DFT results

We ran DSH on LaBrClI [#6] and found that its calculated smallest valence-to-conduction band gap at the same k-point is 4.767 eV.

We ran DFT (r2SCAN) on Cs2NaIrCl6 [#225] (+1.6% uniaxial strain along [110]) and found that its calculated smallest valence-to-conduction band gap at the same k-point is 1.925 eV.

We ran HSE06+D3(BJ) on gamma-InSe [R3m] (-0.8% uniaxial strain along [11-20]) and found that its calculated smallest valence-to-conduction band gap at the same k-point is 1.212 eV. Experiment gives unstrained InSe (rhombohedral, R3m) a smallest direct gap of 1.35 eV.

When K2CaIBr3 [#8] is calculated with hybrid DFT (HSE06), the calculated smallest valence-to-conduction band gap at the same k-point is 4.634 eV.

When AgInCl4 [#82] (at 1.5 GPa) is calculated with hybrid DFT (HSE06), the calculated smallest valence-to-conduction band gap at the same k-point is 3.964 eV.

When ordered HgBr1.5I0.5 [#8] (at 2 GPa) is calculated with DD-r²SCANH, the calculated smallest valence-to-conduction band gap at the same k-point is 3.156 eV.

When MgGeN2 [P3m1] (-3% uniaxial strain along [0001]) is calculated with GLLB-SC, the calculated smallest valence-to-conduction band gap at the same k-point is 1.297 eV. When MgGeN2 (Pna21) is measured, the band gap is 4.28 eV (film, optical transmittance).

When CsYS2 [#166] is calculated with r²SCAN50, the calculated smallest valence-to-conduction band gap at the same k-point is 6.230 eV.

We ran M08-SO on TiSi3C4 [#38] (+2% biaxial strain in the (001) plane) and found that its calculated smallest valence-to-conduction band gap at the same k-point is 5.066 eV.

We ran DFT (r2SCAN) on ordered Ge2.5Si0.5N4 [#216] and found that its calculated smallest valence-to-conduction band gap at the same k-point is 2.502 eV.

When ordered Si0.5Ge0.25Sn0.25 [#160] (+0.8% biaxial strain in the (0001) plane) is calculated with r²SCAN+rVV10, the calculated smallest valence-to-conduction band gap at the same k-point is 0.164 eV.

We ran DFT (PBEsol) on ordered Hf0.25Zr0.5Ti0.25O2 [#111] (-0.5% biaxial strain in the (100) plane) and found that its calculated smallest valence-to-conduction band gap at the same k-point is 3.451 eV.

When RbMgAsCl6 [P312] is calculated with hybrid DFT (HSE06), the calculated smallest valence-to-conduction band gap at the same k-point is 4.557 eV.

We ran DD-PBE0 on ordered Sc0.5Al0.5N [#160] and found that its calculated smallest valence-to-conduction band gap at the same k-point is 4.420 eV.

We ran hybrid DFT (HSE06) on InGa5AlP7 [#160] and found that its calculated smallest valence-to-conduction band gap at the same k-point is 2.104 eV.

When LiC [#71] is calculated with PBE0, the calculated smallest valence-to-conduction band gap at the same k-point is 5.495 eV.